Computed values

rhombohedral InSe (indium monoselenide) [R3m], two-dimensional crystal, 3-layer by revPBE+D3(BJ) => VBM depth below vacuum 5.40 eV
orthorhombic HfTi2N3 (001) [Immm], 4.6 Å slab by PBE => E_surf 2.76 J/m2
Zr3Si3N8 [R3], neutral N interstitial, 28-atom cell by r2SCAN0 => calculated HOMO-LUMO energy gap ΔEHL 0.000 eV
orthorhombic Ta3WMo2 [Amm2] by EAM (force field) => G_VRH 95.36 GPa, Young's modulus (Voigt–Reuss–Hill average) 252.0 GPa, νH 0.321, longitudinal wave speed cL in a polycrystal 4.879 km/s, polycrystalline transverse sound velocity 2.504 km/s, Debye temperature from elastic constants 326.6 K
hexagonal HfTiN2 (11-20) [P-6m2], 7.6 Å slab by PBE => mean density of states in a window of roughly ±0.2 eV centred on EF 0.603 states/eV per atom
NiAs-type titanium monosulfide (10-10), 8.5 Å slab by PBEsol => mean density of states in a window of roughly ±0.2 eV centred on EF 1.168 states/eV per atom
AlGa3P4 [P-43m] by GFN1-xTB (tight binding) => atomic volume 22.2 Å3/atom
monoclinic HfZrSe2Te2 [P2/m], two-dimensional crystal, 4-layer by rev-vdW-DF2 => calculated VBM–CBM gap 0.00 eV
orthorhombic AuGa (100) [Pnma], 12.4 Å slab by r2SCAN => mean density of states in a window of roughly ±0.2 eV centred on EF 0.302 states/eV per atom
monoclinic In2GaSb3 [Pm] by r2SCAN => formation energy from the elements -0.22 eV/atom
tetragonal HfTiO4 (hafnium titanate) [I-4m2] by PBEsol => formation energy from the elements -3.35 eV/atom [experimental value: HfTiO4 (orthorhombic alpha-PbO2 type, disordered, Pbcn): formation enthalpy -2034 kJ/mol (powder, 298 K, oxide-melt solution calorimetry with tabulated oxide enthalpies)]
monoclinic InGaP2 [Cm] by PBEsol => atomic volume 22.6 Å3/atom
RuCuAl4 [P4/mmm], neutral Ru-on-Al antisite, 24-atom cell, from the pure elements by PET-OMAD-S (machine-learned potential) => energy of formation 0.70 eV
tetragonal Bi2O2Te (bismuth oxytelluride) [I4/mmm], (101) slab, 7.7 Å slab by PBE => E_surf 0.34 J/m2
tetragonal SnSi3 [P-4m2], Ga(Sn), site fraction 1/8 by PBEsol => energy of substitution 0.02 eV
monoclinic CdZn2SSe2 [Cm] by PBE => average electron effective mass 0.10 m₀
Ir3Rh [I4/mmm], (100) surface, 5.7 Å film by PBEsol => work function 5.43 eV
orthorhombic NaOH (sodium hydroxide) [Pbcm], V(H) (q = 0), supercell size: 24 atoms by PBEsol+D3(BJ) => net spin magnetization integrated over the cell 1 μB, maximum local spin moment 0.808 μB
hexagonal Ti2AlN [P6_3/mmc], Al(Ti) (q = 0), supercell size: 32 atoms by PBEsol => mean density of states in a window of roughly ±0.4 eV centred on EF 0.434 states/eV per atom
alpha-cristobalite-like carbon dioxide (100), 8.2 Å slab by LDA => EA 4.72 eV
orthorhombic W2GeSi3 [Amm2] by PBEsol => lattice parameter a 4.571 Å, b lattice parameter 4.572 Å, lattice parameter c 7.917 Å, density ρ 10.53 g/cm3, ⟨dNN⟩ 2.611 Å, shortest nearest-neighbor distance 2.591 Å
Cu (copper), (110) slab, 7.5 Å slab by PBEsol => work function 4.60 eV [experimental value: work function 4.5 eV (single crystal, (110) face, angle-resolved photoemission)]
CdHg3Se2Te2 [Cmm2] by r2SCAN0 => calculated VBM–CBM gap 0.58 eV
Si2N2O [Cmc21], (110) surface, 9.4 Å film by PBEsol => ⟨dNN⟩ 1.655 Å, height difference between the highest and lowest nuclei in the film 7.819 Å, shortest nearest-neighbor distance 1.607 Å
rhombohedral lanthanum aluminate, Y(La), site fraction 1/8 by r2SCAN (remark: doubtful: it includes the strain energy of another functional's geometry) => energy of substitution 0.33 eV
P (phosphorus), Sb(P) in a sheet, 5.56% Sb-doped by LDA (remark: doubtful) => EA 4.78 eV
cubic MoNiSi (110) [F-43m], 5.9 Å slab by BLYP (remark: doubtful: it includes the strain energy of another functional's geometry) => E_surf 1.20 J/m2
chalcostibite CuSbS2 [Pnma], (010) surface, 5.7 Å film by PBE+D3 => EA 4.14 eV [experimental value: CuSbS2 (Pnma): electron affinity 3.43 eV (XPS)]
WRuO4, (100) film, about 10 Å thick ({110} on the underlying tetragonal axes), with Se for the outermost O by PBE => mean density of states in a window of roughly ±0.2 eV centred on EF 0.449 states/eV per atom, near-EF spin polarization -29.31 %, maximum local spin moment 0.385 μB
2H-SnS2 [P-3m1], Sb substituting for Sn, under -2.4% of biaxial strain in the (0001) plane, 1 in 9 by PBE+D3(BJ) => energy of substitution 1.12 eV
monoclinic CaMgH4 [P2_1/m] by PBE => lattice parameter a 5.865 Å, b lattice parameter 3.650 Å, lattice parameter c 6.105 Å, density ρ 1.767 g/cm3, ⟨dNN⟩ 2.016 Å, angle between the a and c axes of the conventional cell 100.2 °
tetragonal SiGe5 (100) [I-4m2], H-terminated 6.0 Å slab by PBE => EA 3.16 eV